compound	space group	case	method	remark	result	lab value
Co5PdGe3	Amm2	-	SCAN+rVV10	-	total magnetic moment per atom 0.60 μB per atom	-
Ta<sub>2</sub>MoIr<sub>8</sub>Ni	P3m1	-	PBEsol	-	average volume per atom 15.0 Å³ per atom	-
Ag<sub>4</sub>Ge	P4/nbm	-	PBEsol	doubtful	N(E) within ~0.2 eV of E<sub>F</sub> 0.311 states/eV per atom	-
C<sub>20</sub>H<sub>8</sub>S<sub>2</sub>	P2<sub>1</sub>/c	-	rVV10	-	average volume per atom 10.5 Å³ per atom	volume 10.75 Å³/atom (173 K, diffraction)
Ni<sub>4</sub>Ga<sub>3</sub>Ge	R3	-	r2SCAN	-	enthalpy of formation -0.37 eV per atom	-
ordered Ga<sub>0.8</sub>Al<sub>0.2</sub>As<sub>0.6</sub>Sb<sub>0.4</sub>	Imm2	-	HSE06	-	calculated energy band gap 1.01 eV	-
C<sub>3</sub>H<sub>12</sub>AlN	R3m	under 2 GPa pressure	HSE06+D3	doubtful	CBM effective mass 1.67 m₀	-
CrCoFe<sub>6</sub>	I4/mmm	-	PET-OMat-S (machine-learned potential)	-	B<sub>0</sub> 142 GPa	-
Rb<sub>2</sub>InGaAs<sub>2</sub>O	Cm	-	r2SCAN	-	calculated lowest direct band-gap energy E<sub>dir</sub> 1.355 eV	-
SrCu<sub>2</sub>O<sub>4</sub>	I4<sub>1</sub>/a	-	PBEsol	-	calculated energy band gap 0.71 eV	-
La<sub>3</sub>PdNi<sub>2</sub>	P4/mmm	-	r2SCAN	-	average volume per atom 22.9 Å³ per atom	-
RuAuCd<sub>2</sub>In<sub>2</sub>	P4/mmm	-	PBEsol	-	G<sub>Hill</sub> 20.38 GPa; VRH Young's modulus 56.69 GPa; single-crystal elastic constant C11 118.7 GPa; single-crystal elastic constant C12 69.89 GPa; single-crystal elastic constant C13 73.52 GPa; single-crystal elastic constant C33 106.5 GPa	-
MgMn2Zn3S2Se4	Cm	on the lattice of MgZn3Cd2S2Se4	HSE06	-	maximum atom-resolved spin moment 4.510 μ_B	-
Mg<sub>3</sub>In<sub>2</sub>O<sub>6</sub>	R3m	-	SevenNet-l3i5 (machine-learned potential)	-	average volume per atom 13.2 Å³ per atom	-
CaMgMnGa<sub>2</sub>	P4/mmm	-	r2SCAN	-	N(E) within ~0.2 eV of E<sub>F</sub> 0.360 states/eV per atom; spin polarization P close to the Fermi level 0.29 %; maximum atom-resolved spin moment 1.878 μ_B	-
C7H7NO3S	P-1	-	rVV10	-	average volume per atom 9.8 Å³ per atom	volume 10.10 Å³/atom (120 K, diffraction)
BSb	P42/mnm	+1.2% shear strain between [110] and [001]	r2SCAN+D3(BJ)	-	calculated lowest direct band-gap energy E<sub>dir</sub> 0.931 eV	-
Zr3AlN	Cmcm	+3% uniaxial strain along [010]	PBEsol	-	N(E) within ~0.2 eV of E<sub>F</sub> 0.655 states/eV per atom; energy difference ΔE with respect to the unstrained lattice 7.222 meV per atom; uniaxial stress (+ tensile, − compressive) 4.286 GPa	-
CuInSi<sub>2</sub>O<sub>6</sub>	R3	(0001)-plane biaxial strain: +1%	HSE06	-	calculated lowest direct band-gap energy E<sub>dir</sub> 2.394 eV; energy difference ΔE with respect to the unstrained lattice 2.784 meV per atom; average in-plane stress (tensile positive) 4.874 GPa	-
Zr2SiGe3	C2	-	PBEsol	-	calculated energy band gap 0.00 eV	-
FeCoPtNi	Pmmm	(001)-plane biaxial strain: +1%	PBEsol	-	N(E) within ~0.2 eV of E<sub>F</sub> 0.771 states/eV per atom; spin polarization P close to the Fermi level -43.66 %; maximum atom-resolved spin moment 2.861 μ_B; energy difference ΔE with respect to the unstrained lattice 2.439 meV per atom; average in-plane stress (tensile positive) 3.253 GPa	-
Ca<sub>2</sub>RuBiO<sub>6</sub>	C2/m	-	HSE06	-	total magnetic moment per atom 0.30 μB per atom	-
TiPd	P4/nmm	-	PET-OMat-S (machine-learned potential)	-	average volume per atom 16.0 Å³ per atom	TiPd (Pm-3m): volume 16.08 Å³/atom (diffraction)
Na3Ba3As2Bi	P-62m	at 4.5 GPa	DD-r2SCANH	-	calculated lowest direct band-gap energy E<sub>dir</sub> 1.488 eV	-